| formula | space group | case | lab value | method | remark | result |
|---|---|---|---|---|---|---|
| NiCu2As2O7 | C2/c | - | - | PBE+U | - | volume 14.4 Å³ per atom |
| Ga2BAsSb2 | P3m1 | - | - | DFT-PBEsol | - | volume 23.0 Å³ per atom |
| HfSiO4 | P-3m1 | - | - | PBE+U | - | mean electron mass 1.02 electron masses |
| L12 Pt3Ti | - | - | - | WC | - | mean Fermi velocity 2.779 10⁵ m/s |
| YNbO4 | P21 | -2.4% biaxial strain in the (100) plane | unstrained YNbO4 (C2/c): volume 12.36 Å³/atom (diffraction) | DFT-PBEsol | - | volume 11.4 Å³ per atom |
| NbZrTi2Ge2Si6 | C222 | -1.6% isotropic strain within the (010) plane | - | PET-OMat-S (machine-learned potential) | - | energy relative to the unstrained cell 6.965 meV/atom; mean in-plane stress, positive in tension -4.676 GPa |
| MoNbTaP3 | R3 | -1.6% isotropic strain within the (10-10) plane | - | SevenNet-0 (machine-learned potential) | - | energy relative to the unstrained cell 7.519 meV/atom; mean in-plane stress, positive in tension -4.759 GPa |
| RuTiSr2O6 | I4/m | - | - | DFT-PBEsol | doubtful: the run may have ended in a false, metastable or unconverged electronic or spin state | net moment 0.00 μB per atom |
| ordered MoS0.5Se1.5 | P-3m1 | -1.5% isotropic strain within the (0001) plane | - | r2SCAN+D3(BJ) | - | volume 19.3 Å³ per atom |
| Ga6P5As | P3m1 | - | - | PBE0@PBE | - | calculated smallest direct gap 2.518 eV |
| Al3Co | P-6m2 | - | - | DFT-PBEsol | - | density of states within about 0.2 eV of the Fermi level 0.598 states/eV per atom; mean Fermi velocity 3.979 10⁵ m/s; spin polarisation near the Fermi level -12.44 %; largest spin moment on one atom 0.455 μB |
| TaZrHf2O8 | Amm2 | -3% uniaxial strain parallel to [010] | - | PET-OMat-S (machine-learned potential) | - | energy relative to the unstrained cell 7.025 meV/atom; uniaxial stress, positive in tension -6.798 GPa |
| ZrPt3Si3Ge | Pm | -2% biaxial strain in the (001) plane | - | PET-OMAD-S (machine-learned potential) | - | energy relative to the unstrained cell 9.855 meV/atom; mean in-plane stress, positive in tension -5.025 GPa |
| Sc5In3N8 | Pmm2 | +2.4% uniaxial strain along [010], other dimensions held | - | DFT-PBE | - | mean electron mass 0.33 electron masses |
| InSbTe3 | - | sheet | - | DFT-PBE | - | work function 5.12 eV |
| Sn5Li13 | P-3m1 | under uniaxial strain of +1.6% in the [1-100] direction, other dimensions fixed | - | DFT-PBEsol | - | density of states within about 0.4 eV of the Fermi level 0.189 states/eV per atom; energy relative to the unstrained cell 1.099 meV/atom; uniaxial stress, positive in tension 1.225 GPa |
| RuOsB4 | Pmm2 | (001)-plane biaxial strain: +2%, cell clamped out of plane | - | DFT-r2SCAN | - | density of states within about 0.2 eV of the Fermi level 0.192 states/eV per atom; energy relative to the unstrained cell 15.59 meV/atom; mean in-plane stress, positive in tension 13.15 GPa |
| La2NiO4 | Fmmm | +4.5% shear strain between [001] and [110] | unstrained La2NiO4 (phase not stated): ordered moment 1.68 μB (for Ni, neutron diffraction) | DFT-PBEsol | - | largest spin moment on one atom 1.156 μB; energy relative to the unstrained cell 5.720 meV/atom; shear stress 3.135 GPa |
| Ga2RuSc | Fm-3m | - | - | revPBE | - | energy of formation -0.48 eV per atom |
| MoTaS4 | P-6m2 | +3% isotropic strain within the (0001) plane | - | DFT-PBE | - | density of states within about 0.2 eV of the Fermi level 0.411 states/eV per atom |
| RuIr | P-6m2 | -3.6% biaxial strain in the (0001) plane, other dimensions held | - | DFT-PBE | - | mean distance to the nearest neighbour 2.637 Å; shortest distance from Ru to its first shell of neighbours 2.637 Å; longest distance from Ru to its first shell of neighbours 2.661 Å |
| WMo3Te8 | P-6m2 | +3% uniaxial strain along [1-100], other dimensions held | - | rVV10 | - | calculated band gap 0.62 eV |
| CuTi | P-6m2 | at a pressure of 10 GPa | - | revPBE | - | density of states within about 0.2 eV of the Fermi level 1.094 states/eV per atom; mean Fermi velocity 2.875 10⁵ m/s |
| GaInSeTe | Ima2 | +0.75% isotropic strain within the (001) plane | - | MACE-MPA-0 (machine-learned potential) | - | volume 29.8 Å³ per atom |